First-principles data

1. rhombohedral antimony in R-3m, No. 166, at 1 GPa: r²SCAN+SOC (remark: doubtful) N(E) within ~0.2 eV of E_F 0.077 states/eV per atom
2. CaHfPd4P4 in C2/m, No. 12, uniaxially strained by -1% along [010]: DFT-PBE N(E) within ~0.2 eV of E_F 0.305 states/eV per atom, E_strain 0.644 meV atom⁻¹, stress along the uniaxial loading direction (positive for tension) -1.226 GPa
3. Ta in Im-3m: DFT-PBEsol N(E) within ~0.2 eV of E_F 1.302 states/eV per atom, mean Fermi speed 6.134 10⁵ m/s, energy difference ΔE with respect to the P42/mnm phase -12.70 meV atom⁻¹
4. WNi3GeSi3 in Pm, No. 6: revPBE N(E) within ~0.2 eV of E_F 0.403 states/eV per atom
5. CuAuGe2 in Pmn21, No. 31, constrained to the IrAuGe2 lattice: DFT-PBE N(E) within ~0.2 eV of E_F 0.395 states/eV per atom
6. hcp cobalt: DFT-r2SCAN N(E) within ~0.2 eV of E_F 0.759 states/eV per atom, mean Fermi speed 3.728 10⁵ m/s, DOS spin polarization near E_F -68.19 %, maximum spin magnetic moment on a single atom 1.788 Bohr magnetons; vs lab value: ordered moment = 1.71 μB (powder, for Co)
7. nickel diantimonide in Pnnm, No. 58, under biaxial strain of -1.5% in the (010) plane: DFT-r2SCAN N(E) within ~0.2 eV of E_F 0.382 states/eV per atom, E_strain 6.523 meV atom⁻¹, ⟨σ_∥⟩ (tension positive) -3.224 GPa
8. Tl2CrMnCl6 in P4/mmm, No. 123, uniaxially strained by -2% along [100]: DFT-PBE N(E) within ~0.2 eV of E_F 0.096 states/eV per atom, DOS spin polarization near E_F 93.92 %, maximum spin magnetic moment on a single atom 4.336 Bohr magnetons, E_strain 2.013 meV atom⁻¹, stress along the uniaxial loading direction (positive for tension) -1.141 GPa
9. Au3Ag5 in Pm, No. 6, uniaxially strained by +2% along [100]: DFT-PBEsol N(E) within ~0.2 eV of E_F 0.289 states/eV per atom, E_strain 1.792 meV atom⁻¹, stress along the uniaxial loading direction (positive for tension) 1.685 GPa
10. NbWMoS6 in Cm, No. 8, under biaxial strain of +1.5% in the (010) plane: PBE+D3(BJ) N(E) within ~0.2 eV of E_F 0.337 states/eV per atom, E_strain 3.070 meV atom⁻¹, ⟨σ_∥⟩ (tension positive) 2.054 GPa
11. Au2Ni3Sn2 in Cm, -2.4% uniaxial strain along [010]: DFT-PBE N(E) within ~0.2 eV of E_F 0.649 states/eV per atom, E_strain 2.250 meV atom⁻¹, stress along the uniaxial loading direction (positive for tension) -1.723 GPa
12. TaHf3Si3Ge in Pm: WC (remark: doubtful: the cells may differ in a second way, such as a distortion that only some of them made, so their differences needn't come from the stated change) N(E) within ~0.2 eV of E_F 0.388 states/eV per atom
13. IrCu5 in R-3m, No. 166: optB86b-vdW N(E) within ~0.2 eV of E_F 0.596 states/eV per atom
14. MnIrNiIn in F-43m, No. 216: revTPSS N(E) within ~0.2 eV of E_F 0.567 states/eV per atom, mean Fermi speed 4.132 10⁵ m/s, DOS spin polarization near E_F -21.00 %, maximum spin magnetic moment on a single atom 3.597 Bohr magnetons
15. rock-salt ZrN in Fm-3m, -1% uniaxial strain along [110]: DFT-PBE N(E) within ~0.2 eV of E_F 0.323 states/eV per atom, mean Fermi speed 10.30 10⁵ m/s
16. Sn2Si in Imma, No. 74, uniaxially strained by +0.5% along [010]: DFT-r2SCAN N(E) within ~0.2 eV of E_F 0.057 states/eV per atom, E_strain 0.208 meV atom⁻¹, stress along the uniaxial loading direction (positive for tension) 0.451 GPa
17. Fe5Co4Ni in Cmmm, No. 65, under biaxial strain of +2.4% in the (001) plane, other dimensions fixed: DFT-PBEsol N(E) within ~0.2 eV of E_F 1.002 states/eV per atom, DOS spin polarization near E_F -70.61 %, maximum spin magnetic moment on a single atom 2.755 Bohr magnetons, ⟨σ_∥⟩ (tension positive) 9.575 GPa
18. TiSnS3Se, ultrathin sheet: PBEsol+SOC N(E) within ~0.2 eV of E_F 0.188 states/eV per atom
19. Ni2In-type dicobalt germanide, at 20 GPa: DFT-PBEsol N(E) within ~0.2 eV of E_F 0.948 states/eV per atom
20. tungsten mononitride in P63/mmc, No. 194: RPBE N(E) within ~0.2 eV of E_F 0.306 states/eV per atom
21. cubic CaVO3 in Pm-3m, No. 221, at 9 GPa: DFT (LDA) N(E) within ~0.2 eV of E_F 0.269 states/eV per atom
22. niobium dioxide in Fm-3m, No. 225: DFT-PBEsol N(E) within ~0.2 eV of E_F 1.159 states/eV per atom, mean Fermi speed 1.938 10⁵ m/s, energy difference ΔE with respect to the C2/m phase 169.5 meV atom⁻¹
23. Si2CGe in Cm, No. 8, under biaxial strain of -1% in the (001) plane: rVV10 N(E) within ~0.2 eV of E_F 0.366 states/eV per atom, ⟨σ_∥⟩ (tension positive) -0.853 GPa
24. FeCo3Ni in Cm, No. 8: DFT-PBEsol N(E) within ~0.2 eV of E_F 1.023 states/eV per atom, DOS spin polarization near E_F -66.55 %, maximum spin magnetic moment on a single atom 2.470 Bohr magnetons